DFT results

We ran DFT (r2SCAN) on the orthorhombic Zn$_{2}$NiPd$_{3}$ (010) surface [Cmmm, orthorhombic] (6.3 Å thin film) (remark: doubtful) and found that its specific surface energy is 1.5 J m-2.
We ran rigid-ion Morse (force field) on tetragonal TiBaO$_{3}$ (remark: doubtful) and found that its volume is 13 Å^3/atom. As measured, it has a volume of 12.81 Å³/atom (298 K, diffraction).
When the tetragonal RuNiLaGe$_{2}$ (100) surface [I-4m2, tetragonal] (12.2 Å thin film) is calculated with optB88-vdW, the WF is 3.6 eV.
We ran DFT (r2SCAN) on orthorhombic AlGa$_{5}$P$_{4}$Sb$_{2}$ [Pmm2, orthorhombic] and found that its a-axis lattice constant is 4.015 angstrom, its lattice parameter b is 12.06 angstrom and its cell length c is 5.674 angstrom.
When a (0001)-oriented film of AgRu$_{2}$Y$_{4}$ (≈8-Å-thick layer with the outermost Y substituted by Gd, indices in the ordered crystal's lattice basis) is calculated with PBEsol+DMFT, the highest long-lived on-site d-electron moment in the paramagnetic (PM) phase is 0.015 μ_B, the max. d-shell μ$_{inst}$ is 1.460 μ_B and the quasiparticle mass enhancement 1/Z is 1.038.
When monoclinic GaZn$_{7}$Ag$_{4}$Mg$_{4}$ [C2/m, monoclinic] (two dopants in close proximity) is calculated with DFT (r2SCAN), the density of electronic states g(E) within roughly 0.4 eV on either side of the Fermi level is 0.277 states/eV per atom.
When orthorhombic VCo$_{2}$SiGe [Cmcm, orthorhombic] is calculated with DFT (r2SCAN), the density of electronic states g(E) within roughly 0.4 eV on either side of the Fermi level is 0.833 states/eV per atom, the spin polarization near E$_{F}$ is 5.71 %, the maximum site-projected spin moment is 2.093 μ_B and the excess enthalpy over a mechanical mixture of I4/mmm Co$_{2}$VSi$_{2}$ and I4/mmm Co$_{2}$VGe$_{2}$ is -1.219 meV atom⁻¹.
When Zn incorporated on the Ni sublattice (site 1 of 6) in trigonal Ni$_{6}$Pt$_{3}$Co$_{5}$ [P3m1, trigonal] (16.7% Zn-doped) is calculated with HSE12 (remark: doubtful: the cell isn't fully relaxed), the density of electronic states g(E) within roughly 0.4 eV on either side of the Fermi level is 0.296 states/eV per atom, the spin polarization near E$_{F}$ is -16.50 %, the total magnetic moment per cell is 15.31 μ_B and the maximum site-projected spin moment is 2.374 μ_B.
When the (11-20) surface of Co6PdNi [P3m1] (3.8 Å film) is calculated with DFT-PBEsol, the density of electronic states g(E) within roughly 0.2 eV on either side of the Fermi level is 1.377 states/eV per atom, the spin polarization near E$_{F}$ is -72.26 % and the maximum site-projected spin moment is 2.012 μ_B.
When Rb2Bi2O5 [P1] is calculated with DFT (r2SCAN), the Poisson's ratio (Hill) is 0.276, the longitudinal acoustic velocity (polycrystalline average) is 2.842 km s⁻¹, the v$_{t}$ (polycrystal) is 1.580 km s⁻¹ and the θ$_{D}$^el is 190.4 K.
We ran optB86b-vdW on Ti incorporated on the Ru sublattice in tetragonal RuYSi [P4/nmm, tetragonal] (on 1 of 8 sublattice sites) and found that its density of electronic states g(E) within roughly 0.4 eV on either side of the Fermi level is 0.740 states/eV per atom.
We ran HSEsol on Ag incorporated on the Cu sublattice (site 1 of 2) in tetragonal ZnCu$_{6}$Ni [P4/mmm, tetragonal] (on 1 of 24 sublattice sites) and found that its density of electronic states g(E) within roughly 0.4 eV on either side of the Fermi level is 0.256 states/eV per atom.
We ran DFT-PBEsol on the tetragonal RuCr$_{3}$ (110) surface [P4/mmm, tetragonal] (4.0 Å thin film) (remark: doubtful) and found that its specific surface energy is 3.1 J m-2.
We ran MACE-MPA-0 (machine-learned potential) on tetragonal PdTaTiHf [P4mm, tetragonal] (remark: without LO-TO splitting) and found that its highest-frequency Γ mode without LO–TO splitting is 204 cm-1.
When Ru incorporated on the Si sublattice in cubic CaSiO$_{3}$ perovskite (on 1 of 7 sublattice sites) is calculated with r²SCAN+rVV10, the total magnetic moment per cell is 2 μ_B and the maximum site-projected spin moment is 1.137 μ_B.
When P incorporated on the Se sublattice (6-fold site) in monoclinic GaCsSe$_{2}$ [C2, monoclinic] (on 1 of 16 sublattice sites) is calculated with DFT (r2SCAN), the total magnetic moment per cell is 1 μ_B and the maximum site-projected spin moment is 0.455 μ_B.
We ran DFT (r2SCAN) on the hexagonal SnCoU (10-10) surface [P-62m, hexagonal] (12.0 Å thin film) (remark: doubtful: it includes the strain energy of another functional's geometry) and found that its specific surface energy is 1.4 J m-2.
When the (100) surface of ZrAg5 [C2/m] (13.1 Å film) is calculated with hybrid DFT (HSE06) (remark: doubtful: it includes the strain energy of another functional's geometry), the specific surface energy is 1.1 J m-2.
When the hexagonal Sn$_{3}$Rh$_{2}$RuMg$_{3}$ (10-10) surface [P-62m, hexagonal] (13.0 Å thin film) is calculated with rMS-RPBEl, the density of electronic states g(E) within roughly 0.2 eV on either side of the Fermi level is 0.534 states/eV per atom.
When Sn incorporated on the In sublattice (site 1 of 2) in a sheet of In$_{2}$Te$_{3}$ (on 1 of 14 sublattice sites) is calculated with DFT-PBEsol, the a-axis lattice constant is 4.206 angstrom, the lattice parameter b is 4.261 angstrom, the vertical height h between the lowest and highest atoms is 7.299 angstrom, the mean dopant-site bond length (CN = 4) is 2.942 angstrom and the change in the in-plane area per atom is -1.174 %.
When Ga substituting for Si in Pd2Si [Fm-3m] (1 in 8) is calculated with DFT-PBEsol, the energy of substitution is 0.3 eV.
We ran hybrid DFT (HSE06) on vanadium incorporated on the Si sublattice in tetragonal FeSi$_{2}$ [P4/mmm, tetragonal] (on 1 of 16 sublattice sites) (remark: doubtful: the run may have ended in a false, metastable or unconverged electronic or spin state) and found that its density of electronic states g(E) within roughly 0.4 eV on either side of the Fermi level is 0.224 states/eV per atom.
When the monoclinic BiSc$_{6}$Se$_{3}$ (010) surface [P2$_{1}$/m, monoclinic] (5.8 Å thin film) is calculated with hybrid DFT (HSE06) (remark: doubtful: it includes the strain energy of another functional's geometry), the specific surface energy is 0.9 J m-2.
When Co incorporated on the Mn sublattice in cubic AlMnNb$_{6}$ [Pm-3, cubic] (on 1 of 4 sublattice sites) is calculated with DFT (r2SCAN), the a-axis lattice constant is 5.119 angstrom, the mean dopant-site bond length (CN = 12) is 2.852 angstrom and the per-atom volume change ΔV/V$_{0}$ is -0.043 %.